First-principles data

| compound | space group | case | theory | average volume per atom [Å3/atom] | experiment |
|---|---|---|---|---|---|
| Ta | I4/mmm | - | EAM (force field) | 17 | Ta (P-421m): volume 18.41 Å³/atom (diffraction) |
| Bi2O2Se | I4/mmm | - | MACE-MPA-0 (machine-learned potential) | 19 | volume 18.49 Å³/atom (diffraction) |
| YPdCd | F-43m | - | r²SCAN | 24 | - |
| GeSi2O6 | C222 | - | PET-MAD-S 1.6+D3(BJ) (machine-learned potential) | 14 | - |
| PtAu | R-3m | - | PBE | 17 | - |
| SnPtS4 | P2/m | pressure: 1 GPa | PET-OMat-S+D3(BJ) (machine-learned potential) | 19 | - |
| Ag2CuTi | P4/mmm | pressure: 16 GPa | PET-OMat-S (machine-learned potential) | 15 | - |
| SiSn | Pmma | - | SevenNet-0 (machine-learned potential) | 22 | - |
| TbIrCoP2 | P3_221 | - | PBE | 16 | - |
| TaSi3C3Sn | P3m1 | - | PBEsol | 14 | - |
| MgZn2O3 | Imm2 | - | PET-MAD-S 1.6 (machine-learned potential) | 12 | - |
| SnGa2O4 | Ama2 | - | PBEsol | 15 | - |